First-principles data

| crystal | space group | system | functional | mean atomic volume [Å³/atom] | lab value |
|---|---|---|---|---|---|
| HfZrO4 | P-4m2, no. 115 | (1+1) SL | PET-OMAD-S (machine-learned potential) | 11.0 | - |
| CaPbCdO2ICl | Cm, no. 8 | - | MS-B86bl | 24.7 | - |
| Al3Ni2 | Immm, no. 71 | (100) in-plane biaxial strain of +2% | PBEsol | 13.3 | - |
| CdSnTeO6 | P312, no. 149 | - | HSE06 | 13.0 | - |
| SrO2 | Cmcm, no. 63 | - | r2SCAN | 17.4 | SrO2 (I4/mmm): volume = 13.76 Å³/atom (diffraction) |
| Ti2HfMo2 | R-3m, no. 166 | - | r2SCAN+SOC | 17.2 | - |
| KNa2LaI6 | R3, no. 146 | (0001) in-plane biaxial strain of +0.5% | r2SCAN | 43.8 | - |
| HfIrRh2 | P4/mmm | - | rSCAN | 15.2 | - |
| rock-salt BaO | Fm-3m, no. 225 | - | PBEsol | 20.7 | - |
| Zr3In | P6_3/mmc, no. 194 | - | OFR2 | 21.9 | Zr3In (Pm-3m): volume = 22.18 Å³/atom (diffraction) |
| Al2CS | P-4m2, no. 115 | under 4.5 GPa pressure | PET-OMat-S (machine-learned potential) | 14.9 | - |
| Cd4Cu4As3P | I4mm, no. 107 | - | PET-OMAD-S (machine-learned potential) | 17.1 | - |
| CSi3 | P2/m | - | HSE06 | 14.9 | - |
| NaScTe2 | P6_3/mmc, no. 194 | - | PBEsol | 28.5 | - |
| CaAg2In | Fm-3m, no. 225 | - | vdW-DF-cx | 20.8 | - |
| Nb4W3Al | Pmmm, no. 47 | - | PBEsol | 16.5 | - |
| RaS2 | C2/c, no. 15 | (001) in-plane biaxial strain of -0.8% | r2SCAN | 31.9 | - |
| InB3AsPSb2 | P1, no. 1 | - | HSE12 | 18.1 | - |
| In6Si5 | R-3c | - | revPBE0 | 24.1 | - |
| Na2LiTaS4 | P-42m, no. 111 | - | PET-OMat-S (machine-learned potential) | 36.5 | - |
| Au2SnSb2 | R-3m | - | PET-OMat-S (machine-learned potential) | 24.6 | - |
| Sc2TiAlC | P4/mmm, no. 123 | - | MS1 | 17.2 | - |
| SrNiCu2 | R-3m | - | WC | 18.6 | - |
| Cs2AgTlCl5F | I4mm, no. 107 | - | SevenNet-l3i5+D3(BJ) (machine-learned potential) | 28.3 | - |